{"formula": "diamond cubic Si", "sg": "Fd-3m", "experiment": "bulk modulus = 98.8 GPa (300 K)", "xc": "r²SCAN", "bulk modulus B [GPa]": 97}
{"formula": "bcc Fe", "sg": "Im-3m", "experiment": "bulk modulus = 160 GPa (bcc)", "xc": "revPBE", "bulk modulus B [GPa]": 180}
{"formula": "Yb2Ti2O7", "sg": "Fd-3m", "experiment": "bulk modulus = 219 GPa (high-pressure X-ray diffraction)", "xc": "r2SCAN+rVV10", "bulk modulus B [GPa]": 208}
{"formula": "B2 MgAg", "sg": "Pm3̄m, no. 221", "experiment": "bulk modulus = 65.5 GPa (beta', single crystal, 300 K, from single-crystal elastic constants)", "xc": "r2SCAN+D3", "bulk modulus B [GPa]": 76}
{"formula": "huntite-type gadolinium ferroborate", "xc": "LDA, Reuss's bound, as under hydrostatic pressure", "bulk modulus B [GPa]": 172}
{"formula": "hexagonal rhenium diboride", "experiment": "bulk modulus = 317 GPa (polycrystal, 300 K, resonant ultrasound spectroscopy)", "xc": "vdW-DF2", "bulk modulus B [GPa]": 300}
{"formula": "orthorhombic perovskite sodium trifluoromanganate", "xc": "r2SCAN+rVV10", "bulk modulus B [GPa]": 70}
{"formula": "scheelite-type lead tungsten oxide", "sg": "I4₁/a, no. 88", "experiment": "bulk modulus = 64 GPa (scheelite, 298 K, isothermal, K' fixed at 4, high-pressure X-ray diffraction)", "xc": "LDA", "bulk modulus B [GPa]": 84}
{"formula": "calcite calcium carbonate", "experiment": "bulk modulus = 73.3 GPa (calcite, 298 K, adiabatic, isotropic average)", "xc": "r2SCANh", "bulk modulus B [GPa]": 84}
{"formula": "cubic barium difluoride", "sg": "Fm3̄m, no. 225", "experiment": "bulk modulus = 57 GPa", "xc": "vdW-DF-cx", "bulk modulus B [GPa]": 59}
{"formula": "spinel-type dipotassium tetracyanozincate", "xc": "r2SCAN0", "bulk modulus B [GPa]": 19}
{"formula": "CeSn3", "sg": "Pm-3m", "experiment": "bulk modulus = 55 GPa", "xc": "PBEsol, Reuss's bound at 300 K, on the crystal relaxed again in that", "bulk modulus B [GPa]": 66}